Crystal & Space group & Functional & Result & experiment \\
\hline
MgO3(O2) & Pmm2 & DFT (r2SCAN) & density 2.20 g/cm³; energy above competing phases 390 meV/atom; cohesive energy 3.27 eV/atom; states at Fermi level 0.11 per eV per atom & - \\
CuTcOCl3 & Pmmn & r2SCAN+rVV10 & volume 18.4 Å³/atom & - \\
sodium bismuth disulfide & Fdd2, #43 & HSE06+D3 & calculated band gap 1.54 eV & NaBiS2 (alloy, Fm-3m): band gap 1.4 eV (nanostructure, optical absorption) \\
GdIr$_{4}$B$_{4}$ & P4$_{2}$/n, #86 & DFT-PBE & net magnetic moment 0.00 μB/atom & - \\